Simulation summary

Formula, Symmetry, Method, Volume [Å³/atom], measured
Sr₄Sb₂O, I4mm, DFT (r2SCAN), 31, -
D024 TiPd₃, -, SevenNet-l3i5 (machine-learned potential), 15, TiPd3 (Pm-3m): volume 13.94 Å³/atom (diffraction)
ThIr₂Ge₂, P4/nmm, DFT (PBEsol), 18, -
Sr₂Au, Pnnm, DFT (PBEsol), 40, -
Sr2WO4, Fmmm, MACE-MPA-0 (machine-learned potential), 15, -
K₂CuBrCl₆, I4/mmm, hybrid DFT (HSE06), 30, -
LaPtSiGe, Amm2, DFT (r2SCAN), 20, -
Zn₅CdS₅Se, P2, r2SCAN+D3(BJ)-ATM, 21, -
Y3Ag2Al, C2/m, hybrid DFT (HSE06), 24, -
Ti₃RhIr₈, P2/m, hybrid DFT (HSE06), 14, -
ordered Co₂HfSi₀.₅Ge₁.₅, Amm2, N12, 14, -
Zr₃Ni₄Si₂Ge₂, Cm, DFT (PBEsol), 14, -
Ag₄GaSnSb₂, Pmm2, OFR2, 21, -
monoclinic NaN₃, -, DFT (r2SCAN), 14, -
FeNi₆, R3̄, DFT (PBEsol), 10, -
Cs₂Te₃, Immm, PET-MAD-S 1.6 (machine-learned potential), 44, -
Ca₂GaSi, Amm2, DFT (PBEsol), 24, -
LiNbRhIn, F4̄3m, r2SCAN+SOC, 16, -
Ba2Al3GaSe8, Pm, DFT (r2SCAN), 29, -
RbLi₂AcBiSb, C2/m, hybrid DFT (HSE06), 33, -
NaLuSe₂, R3̄m, r2SCAN+SOC, 24, -
V2WFe4Ga, Pmmm, PET-OMat-S (machine-learned potential), 12, -
ordered Sn₂HgSe₁.₅Te₁.₅, Pm, DFT (r2SCAN), 31, -
SrGa₂Si₂, P3̄m1, PET-OMat-S (machine-learned potential), 23, -
SrCaInN, Cmcm, DFT (r2SCAN), 24, -
CdHfBi, Fmmm, DFT (PBEsol), 24, -
InSb2O4Br, P4/mmm, revTPSS, 16, -
UAs2, Pnma, DFT (r2SCAN), 22, UAs2 (P4/nmm): volume 21.15 Å³/atom (diffraction)
Sr₃Zn₂Sn₄, C2/m, DFT (PBEsol), 27, -
AuCu3-type UIr₃, -, DFT (PBEsol), 16, volume 16.45 Å³/atom (diffraction)
In3Ga2As4Sb, R3m, r2SCAN+rVV10, 27, -
K2PbSn2Se4, C2/m, hybrid DFT (HSE06), 32, -